DFT results

Task: estimate the r2SCAN result for Cs$_{2}$SnBr$_{6}$ (space group Fm$\bar{3}$m, #225) (on the lattice of Cs2SnI6).
Answer: calculated band gap 2.16 eV

Task: estimate the PBEsol result for In$_{6}$GaAlP$_{8}$ (space group Pm, #6).
Answer: calculated band gap 0.74 eV

Q: What does GW (G₀W₀@PBE) give for 4H-ZnS (space group P63mc) (+1.5% biaxial strain in the (0001) plane)?
A: The calculated band gap is 3.20 eV.
In experiments on unstrained ZnS (4H, P63mc), the band gap is 3.85 eV.

Q: What does PBEsol give for CdZn2SSe2 (space group P3m1) (at 1 GPa)?
A: The calculated band gap is 1.15 eV.

Task: estimate the mBJ result for Ba$_{2}$ZrSnO$_{6}$ (space group Fm$\bar{3}$m, #225) (on the lattice of Ba2TiSnO6).
Answer: calculated band gap 5.84 eV
Experiment gives unstrained BaZr0.5Sn0.5O3 (alloy, Pm-3m) a band gap of 4.2 eV (UV-vis diffuse reflectance at room temperature).

Q: What does HSE06@PBE give for InAl$_{2}$As$_{3}$ (space group C222, #21) (+1.6% uniaxial strain along [010])?
A: The calculated band gap is 1.75 eV.

Task: estimate the LDA result for MgMn$_{2}$SbBi (space group P3m1, #156).
Answer: calculated band gap 0.00 eV

Q: What does PBE+D4 give for La$_{8}$N$_{4}$S$_{3}$Se$_{3}$ (space group Pm, #6)?
A: The calculated band gap is 0.86 eV.

Q: What does PBE give for SrSe (space group Fm$\bar{3}$m, #225) (on the lattice of CaSe)?
A: The calculated band gap is 1.88 eV.
As measured, unstrained SrSe (NaCl type, Fm-3m) has an optical gap of 3.73 eV (300 K, absorption edge).

Q: What does rev-vdW-DF2 give for SnGeSeTe (space group Pmn21) (-1.5% biaxial strain in the (010) plane) (remark: doubtful: the gap is so narrow that the bands may be crossed or inverted)?
A: The calculated band gap is 0.02 eV.

Q: What does rev-vdW-DF2 give for GeSiCSn (space group Pmm2, #25) (at 4.5 GPa)?
A: The calculated band gap is 0.00 eV.

Q: What does rSCAN give for Ga$_{2}$PCl (space group R3m, #160)?
A: The calculated band gap is 1.93 eV.

Task: estimate the PBE+D3(BJ) result for AlB$_{5}$N$_{6}$ (space group Amm2, #38) (at 4.5 GPa).
Answer: calculated band gap 1.76 eV

Q: What does LDA give for V$_{2}$TaNbO$_{8}$ (space group C2/m, #12) (+1.5% biaxial strain in the (100) plane)?
A: The calculated band gap is 0.00 eV.

Q: What does PBE give for SnGeO2 (space group P4mm)?
A: The calculated band gap is 0.55 eV.

Task: estimate the r2SCAN+rVV10 result for ScSbSe$_{2}$Te (space group R3m, #160) (+2.25% uniaxial strain along [1-100], other dimensions held).
Answer: calculated band gap 0.81 eV

Q: What does HSE06@PBE give for CdMgC$_{2}$S$_{6}$ (space group R$\bar{3}$, #148) (+1% biaxial strain in the (0001) plane, other dimensions held)?
A: The calculated band gap is 1.83 eV.

Q: What does PBEsol give for a sheet of Sn2SSe?
A: The calculated band gap is 0.93 eV.

Task: estimate the LDA+U result for stannite Cu$_{2}$CdSnSe$_{4}$.
Answer: calculated band gap 0.00 eV
When it is measured, the band gap is 0.96 eV (tetragonal).

Task: estimate the PBE result for InGaY2N4 (space group P-42m) (+0.75% biaxial strain in the (100) plane).
Answer: calculated band gap 0.46 eV

Q: What does PBE+D3(BJ) give for LuHg (space group Pm-3m) (on the lattice of LuAu)?
A: The calculated band gap is 0.00 eV.

Q: What does GLLB-SC give for Al$_{2}$AsSb (space group Pmn2$_{1}$, #31) (-1.5% uniaxial strain along [010])?
A: The calculated band gap is 1.59 eV.

Task: estimate the PW91 result for WSeTe (space group P$\bar{6}$m2, #187).
Answer: calculated band gap 0.64 eV

Task: estimate the HSE06 result for Rb$_{5}$CuSe$_{3}$ (space group P$\bar{6}$2m, #189) (+3% biaxial strain in the (11-20) plane, other dimensions held).
Answer: calculated band gap 1.19 eV

Task: estimate the HSE06@PBE result for Al$_{6}$P$_{5}$N (space group P31m, #157) (+2.4% biaxial strain in the (0001) plane).
Answer: calculated band gap 2.28 eV

Q: What does r2SCAN give for ZnAl$_{2}$O$_{4}$ spinel?
A: The calculated band gap is 4.77 eV.

Q: What does PBEsol give for a sheet of Hf2ZrSe6 (-3% biaxial strain in its plane)?
A: The calculated band gap is 0.00 eV.

Task: estimate the PBEsol result for CdSe (space group P6$_{3}$/mmc, #194).
Answer: calculated band gap 0.00 eV
As measured, CdSe (P63mc) has a band gap of 1.7 eV (300 K).

Task: estimate the HSE06@PBE result for GaAl$_{3}$As$_{4}$ (space group Amm2, #38) (-3% uniaxial strain along [100]).
Answer: calculated band gap 1.77 eV
As measured, unstrained Ga0.25Al0.75As (alloy, F-43m) has a band gap of 2.0 eV (300 K, indirect, Schottky barrier photoresponse).

Q: What does PBE+D3 give for Ba$_{2}$AuInCl$_{8}$ (space group P4mm, #99) (at 2 GPa)?
A: The calculated band gap is 0.00 eV.

Q: What does HSE06@PBE give for Mo$_{4}$S$_{5}$Se$_{3}$ (space group P3m1, #156)?
A: The calculated band gap is 1.05 eV.

Task: estimate the B3LYP result for RbBaI$_{3}$ (space group Pnma, #62).
Answer: calculated band gap 5.03 eV